Simulation summary

1. Mn2HfSnO6 (R3): hybrid DFT (HSE06) magnetic moment 0.00 μB/atom
2. TiVO4 (P-421m), ε_biax = +1.5% in the (100) plane: DFT (PBEsol) (remark: doubtful) energy relative to the unstrained cell 4.064 meV/atom
3. CoAl2 (Cmmm): DFT (PBE) (remark: doubtful: it includes the strain energy of another functional's geometry) formation energy -0.30 eV/atom
4. AgCl (P63mc): DFT (PBEsol) shear modulus (Hill average) 1.96 GPa, Young's modulus (Hill average) 5.79 GPa, elastic constant C11 45.61 GPa, elastic constant C12 41.60 GPa, elastic constant C13 36.99 GPa [experimental value: AgCl (Fm-3m): Young's modulus 20 GPa; AgCl (rocksalt, Fm-3m): shear modulus 8.1 GPa]
5. SrSnO3 (Imma), +0.75% biaxial strain in the (001) plane: rigid-ion Morse (force field) energy relative to the unstrained cell 1.332 meV/atom, mean in-plane stress, positive in tension 2.097 GPa
6. cubic BaZrO3 (Pm-3m), ε_biax = +4.5% in the (001) plane: MACE-MPA-0 (machine-learned potential) volume 16.5 Å³/atom [experimental value: unstrained BaZrO3 (Pm-3m): volume 14.73 Å³/atom (diffraction)]
7. WMo (Cmmm), under uniaxial strain of +1% in the [001] direction: DFT (PBEsol) lattice constant a 3.136 Å, lattice constant b 4.424 Å, lattice constant c 4.498 Å, density 14.89 g/cm³, mean distance to the nearest neighbour 2.711 Å, shortest distance from W to its first shell of neighbours 2.711 Å
8. Ba2PdWO6 (Fm-3m): MACE-MPA-0 (machine-learned potential) lowest optical phonon at the zone centre (negative if imaginary) -83.44 cm⁻¹